Calculated properties

Crystal, Space group, System, lab value, Theory, Remark, Calculated minimum direct band gap [eV]
ordered W0.5Mo0.5SeTe, Cm, "ultrathin sheet, 2-layer", -, r²SCAN+D3(BJ), -, 1.150
Ge2Si7C, R3m, "(11-20) facet, film thickness 3.7 Å", -, sX-LDA, -, 0.384
Cd2PbSTe2, P3m1, "(11-20) facet, film thickness 4.7 Å", -, sX-LDA, -, 2.482
Cd2OTe, I-42d, "(110) facet, film thickness 8.2 Å", -, N12-SX, -, 1.437
In3PAs2, Imm2, "(100) facet, film thickness 4.3 Å", "bulk In3PAs2 (alloy, F-43m): band gap = 0.7 eV (0 K, transmission edge and photoluminescence)", DFT-r2SCAN, -, 1.987
BeGeSb2, I-42d, "(110) surface, 8.2 Å film", -, HISS, -, 1.263
SnZnS2, Cm, "sheet, 3 layers", -, HSE06+D3, -, 2.906
Pt2HfS6, R-3, "ultrathin sheet, 3-layer", -, GW (G0W0@PBEsol), -, 2.341
Cu2O (copper(I) oxide), Cmcm, "(100) facet, film thickness 11.0 Å", bulk Cu2O (Pn-3m): band gap = 2.2 eV (0 K), DFT-HSE06, -, 2.292
LiAlSe2, Pna21, -, "band gap = 3.6 eV (powder, optical band gap)", DFT-HSE06, -, 4.171
Tl2Te3 (dithallium tritelluride), C2/c, -, band gap = 0.68 eV, DFT-HSE06, -, 1.185
ordered ZnS0.2Te0.8, Imm2, "(100) facet, film thickness 4.2 Å", -, DFT-PBEsol, -, 2.504
HgPb2F6, Immm, "(100) facet, film thickness 8.2 Å", -, DFT-HSE06, -, 4.495
ordered GaTe0.25Se0.25S0.5, Pm, "ultrathin sheet, 3-layer", -, r²SCAN+D3(BJ)-ATM, -, 1.446
Mg2GeO4 (magnesium orthogermanate), Pbam, "(010) facet, film thickness 13.5 Å", "Mg2GeO4 (spinel, Fd-3m): optical gap = 5.1 eV (film, spectroscopic ellipsometry)", DFT (LDA), -, 3.254
La5PAs4, Immm, "(010) surface, 6.1 Å film", -, HISS, -, 0.586
Zn2SnO4 (zinc orthostannate), Cmmm, "(110) facet, film thickness 14.4 Å", -, SCAN+rVV10, -, 1.760
HfZn2O4, Pbam, "(010) facet, film thickness 9.6 Å", -, DFT-HSE06, -, 4.521
CdBr2 (cadmium bromide), P6_3mc, "ultrathin sheet, 1L nanosheet", bulk CdBr2 (R-3m): band gap = 4.47 eV, r²SCAN+D4, -, 3.952
BaMgO2, P4/nmm, "(100) surface, 9.8 Å film", -, DFT-PBEsol, -, 2.887
AgScSrSSe2, Cmcm, "(110) facet, film thickness 11.5 Å", -, HISS, -, 2.791
Tl5LaTe4, C2/m, -, -, DFT-HSE06, -, 1.722
ordered Sr0.5Ca0.5CuP, P-3m1, -, -, DFT-HSE06, doubtful, 1.152
K2PdF3Br, Amm2, "(010) surface, 14.8 Å film", -, HISS+SOC, -, 3.201